According to MACE-MPA-0 (machine-learned potential), the titanium aluminum nitride Ti4AlN3 in P63/mmc, hexagonal (+2.4% biaxial strain in the (0001) plane) has a strain energy per atom of 15.21 meV per atom and an average in-plane stress (tensile positive) of 8.677 GPa.

At the EAM (force field) level, intermetallic Mo5Ag3 in Cmm2, orthorhombic (remark: without LO-TO splitting) shows a highest-frequency Γ mode without LO–TO splitting of 277 cm^-1.

According to HSE06, PbZnSe2 in Pmc21 has a V/N of 30.4 Å³/atom.

At the r²SCAN level, KCdFBrCl in Pm (Pm order with 57% unlike pairs) shows an a of 7.443 Å, a unit-cell edge length b of 4.045 Å, a c of 9.734 Å, a crystal density of 3.487 g/cm³ and an average nearest-neighbor distance of 2.456 Å.

According to PBEsol, intermetallic CoTl2 in Fddd, orthorhombic has a net magnetic moment μ of 0.22 μB per atom.

At the HLE16 level, CH7N7O4 in Pc (+3.6% biaxial strain in the (001) plane, other dimensions held) shows a calculated Eg of 2.72 eV.

At the PBEsol level, intermetallic Au7Ag2In2 in C2/m, monoclinic shows an average DOS within approximately ±0.4 eV of the Fermi level of 0.286 states/eV per atom.

At the MACE-MPA-0 (machine-learned potential) level, SnC2Si13 in P-42m, tetragonal shows a frequency of the lowest Γ-point optical mode (negative values denote imaginary frequencies) of 80.79 cm^-1.

At the PBEsol level, the tungsten molybdenum chromium nitride W2MoCrN4 in P-62m, hexagonal shows a net magnetic moment μ of 0.01 μB per atom.

According to PET-OMat-S (machine-learned potential), Fe6BSi2 in P-62m, hexagonal has a V/N of 10.7 Å³/atom.

At the SOGGA11 level, intermetallic Cu4ZnPb in P-1, triclinic (on the lattice of Cu4ZnGe) shows a calculated Eg of 0.00 eV.

According to PBEsol, Ti5Pd2NiSi8 in Pm (-1% biaxial strain in the (001) plane) has an average DOS within approximately ±0.4 eV of the Fermi level of 0.450 states/eV per atom, a strain energy per atom of 2.328 meV per atom and an average in-plane stress (tensile positive) of -2.519 GPa.

According to r2SCAN+D3(BJ), C18H12P4 in P-1, triclinic has a calculated direct gap Eg,dir of 0.934 eV.

At the PBEsol level, Pb7S3SeTe3 in R3m, rhombohedral (-3% biaxial strain in the (10-10) plane) shows a V/N of 28.2 Å³/atom.

At the r²SCAN level, Ir2Ni2Ge3Si in Pm, monoclinic (-1.5% biaxial strain in the (010) plane) shows an average DOS within approximately ±0.2 eV of the Fermi level of 0.243 states/eV per atom, a strain energy per atom of 5.383 meV per atom and an average in-plane stress (tensile positive) of -3.823 GPa.

According to vdW-DF-cx, the chromium sulfide CrS in P63/mmc, hexagonal (on the lattice of CrSe) has a net magnetic moment μ of 1.99 μB per atom.

According to SOGGA, intermetallic BaCdPt in P4/nmm, tetragonal (remark: without LO-TO splitting) has a highest-frequency Γ mode without LO–TO splitting of 135 cm^-1.

In experiments on unstrained Ti6O (P-31m), the volume is 15.43 Å³/atom (diffraction). At the CHGNet 0.3.0 (machine-learned potential) level, the titanium oxide Ti6O in P-31m, trigonal (+1% uniaxial strain along [0001]) shows a V/N of 15.5 Å³/atom.

At the GW (G0W0 from r2SCAN) level, AgInOS in P21/c, monoclinic (on the lattice of AgGaOS) shows a calculated Eg of 1.46 eV.

At the rev-vdW-DF2 level, TiPt2Se3Te3 in P31m, trigonal shows a V/N of 24.0 Å³/atom.

At the rev-vdW-DF2 level, HgP2 in R3m shows a formation energy per atom of 0.02 eV per atom.

At the PBEsol level, intermetallic ReRuFeAl in F-43m, cubic shows a net magnetic moment μ of 0.41 μB per atom.

At the r²SCAN level, the magnesium molybdenum manganese boride MgMoMn2B4 in Pmmm, orthorhombic shows a V/N of 9.6 Å³/atom.

At the r²SCAN level, intermetallic Cr3W6Mo2 in C2/m, monoclinic shows an average DOS within approximately ±0.4 eV of the Fermi level of 0.620 states/eV per atom.

At the HSEsol level, intermetallic Hf4Mo in Fmmm, orthorhombic shows a calculated Eg of 0.00 eV.

At the MACE-MPA-0+D3(BJ) (machine-learned potential) level, the strontium telluride Sr4Te3 in R-3m, rhombohedral shows a bulk modulus B0 of 25 GPa.

At the vdW-DF2 level, intermetallic HfRhSn in Pnma, orthorhombic shows an average DOS within approximately ±0.4 eV of the Fermi level of 0.576 states/eV per atom.

According to BEEF-vdW, Ag2CuPO4 in P1, triclinic (+1.6% uniaxial strain along [001]) has a conduction-band effective mass of 0.91 mₑ.

At the HSE06 level, MgCoC4N4Se4 in I-4 (remark: doubtful: it includes the strain energy of another functional's geometry) shows a formation energy per atom of 0.04 eV per atom.

At the r2SCAN+rVV10 level, the yttrium nickel selenide Y5NiSe4 in I4/m, tetragonal (+2.4% biaxial strain in the (001) plane) shows an average DOS within approximately ±0.2 eV of the Fermi level of 0.720 states/eV per atom, a strain energy per atom of 13.94 meV per atom and an average in-plane stress (tensile positive) of 3.589 GPa.

At the r²SCAN level, intermetallic RhPt2Cu4Ni in I4/mmm, tetragonal (-1.5% biaxial strain in the (001) plane) shows a V/N of 12.6 Å³/atom.

As measured, SnSe (Fm-3m) has a volume of 27.27 Å³/atom (diffraction). According to LDA, SnSe in P63mc has a V/N of 26.8 Å³/atom.